{"compound": "6H-BaFeO3", "space_group": "P63/mmc, hexagonal", "measured": "BaFeO3 (cubic perovskite, Pm-3m): saturation moment per atom = 0.7 μB (powder, in a saturating field, magnetisation)", "method": "DFT (r2SCAN)", "magnetic moment per atom [μB/atom]": 0.67}
{"compound": "SnAsSe3", "space_group": "P63mc, hexagonal", "method": "r²SCAN+rVV10", "mean atomic volume [A^3/atom]": 24.5}
{"compound": "BaGe4O9", "space_group": "P321, trigonal", "system": "As incorporated on the Ge sublattice (As_Ge), Wyckoff position 2d (1/3, 2/3, 0.1), most favorable growth conditions for the defect", "method": "r²SCAN with HSE06 band edges", "defect formation energy E^f for a mid-gap Fermi level [eV]": -0.27}
{"compound": "tantalum molybdenum sulfide (TaMoS4)", "space_group": "Pm, monoclinic", "method": "r²SCAN+rVV10", "1L electron affinity [eV]": 6.00, "monolayer thickness between outermost atomic centers [Å]": 3.12, "monolayer strain on release from the crystal [%]": 0.0, "stacking period per layer in the parent crystal [Å]": 6.08, "shortest distance between atoms in adjacent layers [Å]": 3.52}
{"compound": "strontium palladium silver germanide (Sr3Pd2Ag2Ge4)", "space_group": "Immm, orthorhombic", "system": "(100) face, outermost layer Sr3Pd2Ag2Ge4, subsurface Sr3Pd2Ag2Ge4", "method": "DFT (r2SCAN)", "E_surf [J m⁻²]": 0.93}
{"compound": "WSb2O6", "space_group": "P-1", "system": "interstitial H, in the growth that favours it most", "method": "r²SCAN with HSE06 band edges", "defect formation energy at the valence band maximum (q = +1) [eV]": -1.32, "defect formation energy at the valence band maximum (q = 0) [eV]": 1.11}
{"compound": "calcium hafnium tin nitride (Ca2HfSnN4)", "space_group": "P2/m, monoclinic", "system": "(10-1) face, outermost layer N, subsurface CaSn, from the bulk band edges", "method": "hybrid DFT (HSE06)", "ionization potential (IP) [eV]": 4.25}
{"compound": "AgAlTeS", "space_group": "I212121", "system": "(101) surface, ending in Ag over S, from the bulk band edges", "method": "r²SCAN+rVV10", "EA [eV]": 4.16}
{"compound": "SrV0.75Ge0.25O3", "space_group": "Pm-3m", "system": "random alloy", "method": "r²SCAN+U", "mean first-shell distance R for V–O pairs [Å]": 1.93, "mean first-shell distance R for Ge–O pairs [Å]": 1.90}
{"compound": "strontium chromium ruthenium oxide (Sr6Cr2RuO12)", "space_group": "C2/m, monoclinic", "method": "DFT (r2SCAN)", "ΔH_f [eV per atom]": -2.69}
{"compound": "RhTe6I3", "space_group": "R-3c, rhombohedral", "system": "Te vacancy (V_Te), in equilibrium with the host's decomposition products", "method": "r²SCAN+rVV10 with HSE06 band edges", "remark": "further charges may be stable", "defect formation energy at the valence band maximum (q = +2) [eV]": 0.22, "defect formation energy at the valence band maximum (q = +1) [eV]": 0.51, "defect formation energy at the valence band maximum (q = 0) [eV]": 1.16, "defect formation energy at the valence band maximum (q = -1) [eV]": 2.51, "defect formation energy at the valence band maximum (q = -2) [eV]": 3.67}
{"compound": "Cu6SnWSe8", "space_group": "F-43m", "system": "Sn vacancy, in the growth that favours it most", "method": "r²SCAN with HSE06 band edges", "defect formation energy at the valence band maximum (q = +2) [eV]": 0.87, "defect formation energy at the valence band maximum (q = +1) [eV]": 1.41, "defect formation energy at the valence band maximum (q = -1) [eV]": 3.18, "defect formation energy at the valence band maximum (q = -2) [eV]": 3.64, "defect formation energy at the valence band maximum (q = -3) [eV]": 5.39}